We ran PBEsol on rock-salt InSb (space group Fm-3m) and found that its average volume per atom is 27.5 Å³/atom. In experiments on InSb (F-43m), the volume is 33.98 Å³/atom (diffraction). We ran MS2 on TaHfC2 (space group R-3m) and found that its electronic DOS in a window of about ±0.2 eV centered on the Fermi energy is 0.274 states/eV per atom and its ⟨vF⟩ is 7.620 10⁵ m/s. We ran LDA (VWN) on SnAuCuAg (space group F-43m) and found that its ⟨vF⟩ is 10.80 10⁵ m/s. When Hg2ZnTe3 (space group C2) (-2% biaxial strain in the (100) plane) is calculated with PET-OMat-S (machine-learned potential), the average volume per atom is 30.9 Å³/atom. When zinc-blende BP (space group F-43m) is calculated with r2SCAN, the mass per unit volume is 2.982 g/cc, the mean NN distance is 1.962 Å, the cell length a is 4.532 Å and the average B-site bond length (4 nearest neighbors) is 1.962 Å. Experimentally, it has a density of 2.89 g/cm³ and a = 4.538 Å (sphalerite, 298 K, low-temperature form). We ran LDA on ordered Sn2.5Ge0.5C2 (space group R3m) (under 15 GPa) and found that its electronic DOS in a window of about ±0.2 eV centered on the Fermi energy is 0.133 states/eV per atom. We ran HSE06 on VHfN2 (space group P4/mmm) (remark: doubtful) and found that its magnetic moment is 0.52 μ_B/atom. When PtRuBe2 (space group P4/mmm) ([100]–[001] shear strain: +1.2%) is calculated with PBE, the electronic DOS in a window of about ±0.2 eV centered on the Fermi energy is 0.622 states/eV per atom, the ⟨vF⟩ is 4.765 10⁵ m/s, the E_strained − E_unstrained is 0.498 meV per atom and the shear stress component is 1.206 GPa. We ran PBE on ordered Ga0.5Al0.5As0.5Sb0.5 (space group P3m1) (-1.6% uniaxial deformation along [0001]) and found that its minimum optical phonon frequency ω_min at the Γ point (imaginary modes negative) is 47.82 1/cm. We ran LDA on NbBiSr2O6 (space group P4/mmm) (remark: doubtful: it includes the strain energy of another functional's geometry) and found that its ΔEf is -2.61 eV atom⁻¹. We ran rVV10 on ZnCuS2 (space group P4/nmm) (at 2 GPa) and found that its average volume per atom is 19.0 Å³/atom. We ran PET-OMAD-S (machine-learned potential) on ordered Cd0.5Zn0.5Te (space group R3m) and found that its ΔEf is -0.37 eV atom⁻¹. We ran r2SCAN on BiAg3 (space group Pmm2) and found that its average volume per atom is 20.9 Å³/atom. We ran GW (G₀W₀@PBE) on SnHfSi2O8 (space group Immm) and found that its calculated band gap Eg is 4.60 eV. We ran r2SCAN on Ge2Sn (space group P3m1) and found that its electronic DOS in a window of about ±0.2 eV centered on the Fermi energy is 0.038 states/eV per atom. We ran r2SCAN on Cu3Ni (space group P4/mmm) and found that its electronic DOS in a window of about ±0.2 eV centered on the Fermi energy is 0.505 states/eV per atom and its ⟨vF⟩ is 5.516 10⁵ m/s.